DFT results

CuPt-ordered In2PAs (R3m), -0.5% uniaxial strain along [0001] by PBE0 → calculated minimum vertical band gap 1.272 eV
BaSrZr₂O₆ (P4/mmm), under uniaxial strain of +2.4% in the [001] direction by MACE-MPA-0+D3(BJ) (machine-learned potential) → ΔE vs. the undeformed cell 6.984 meV atom⁻¹, uniaxial stress (+ tensile, − compressive) 6.068 GPa
PdNi (P-6m2), -1.5% equibiaxial strain in (10-10) by DFT-LDA → density of states within about 0.2 eV of the Fermi energy 1.993 states/eV per atom, Fermi-surface average of v_F 1.930 10⁵ m/s, electron spin polarization in an energy window around E_F -80.68 %, maximum local spin moment 0.814 μ_B
RuNbMo2O10 (P4mm) by PET-OMat-S (machine-learned potential) (remark: without LO-TO splitting) → highest phonon wavenumber at q = 0 (without LO–TO splitting) 835 1/cm
AlB₅N₃P₃ (Amm2) by HSE06@PBE → calculated minimum vertical band gap 1.142 eV
TiWAs₂ (Imm2), -0.5% equibiaxial strain in (010) by PET-OMat-S (machine-learned potential) (remark: without LO-TO splitting) → highest phonon wavenumber at q = 0 (without LO–TO splitting) 326 1/cm
RuNiAl₂ (Fm-3m) by DFT (PBE) → average volume per atom 12.9 A^3/atom
InGaAlSb₃ (P3m1) by DFT (PBE) (remark: doubtful: it includes the strain energy of another functional's geometry) → ΔH_f -0.14 eV/atom
Zn₂Al₂O₅ (P6₃/mmc) by HSE06@PBE → calculated E_g 4.05 eV
WHfSSe₃ (P3m1) by optB88-vdW (remark: doubtful: it includes the strain energy of another functional's geometry) → ΔH_f -0.92 eV/atom
CoSi₂ (P6/mmm) by DFT (PBEsol) → average volume per atom 12.2 A^3/atom [experimental value: CoSi2 (Fm-3m): volume 12.87 Å³/atom (diffraction)]
Zr₂InN₂ (I4/mmm), at a pressure of 2 GPa by r2SCAN meta-GGA → frequency of the lowest Γ-point optical mode (negative values denote imaginary frequencies) 98.93 1/cm
Cd₂Zn₂S₃Se (P3m1) by GW (G0W0 from PBE) → calculated minimum vertical band gap 2.083 eV
H4MgCdO4, sheet by r2SCAN meta-GGA → VBM depth below vacuum 4.43 eV
Sn₂GeSi (R3m) by r2SCAN meta-GGA → average volume per atom 28.1 A^3/atom
wurtzite ZnO, biaxially strained by +3% in the (0001) plane, cell otherwise fixed by DFT (PBEsol) (remark: without LO-TO splitting) → highest phonon wavenumber at q = 0 (without LO–TO splitting) 493 1/cm [experimental value: unstrained ZnO (P63mc): highest zone-centre phonon 551.7 cm⁻¹ (single crystal, 10 K, inelastic neutron scattering)]